Simulation summary

Zn(InxAl1−x)2Te4 (x = 0.25) [I-4, no. 82], chemically disordered alloy
functional: r2SCAN+rVV10
volume: 31 Å³ per atom

SiSeS [P21/c]
functional: r2SCAN+rVV10
volume: 25 Å³ per atom

BeFe2Si [I4/mmm, no. 139]
functional: DFT-r2SCAN
volume: 10 Å³ per atom

Mg3MoN4 [Pmn21, no. 31]
functional: DFT-r2SCAN
volume: 13 Å³ per atom

HgxMg1−xTe (x = 0.886) [F-43m, no. 216], chemically disordered alloy
functional: r2SCAN+rVV10
volume: 35 Å³ per atom

Al3.75Ir0.25C3 [R-3m, no. 166], chemically disordered alloy
functional: DFT-r2SCAN
volume: 12 Å³ per atom

copper germanate (CuGeO3) [R-3, no. 148]
functional: DFT-r2SCAN
volume: 17 Å³ per atom
measured: CuGeO3 (Pmma): volume = 11.95 Å³/atom (diffraction)

RhIn1−xMnx (x = 0.25) [Pm-3m, no. 221], chemically disordered alloy
functional: DFT-r2SCAN
volume: 16 Å³ per atom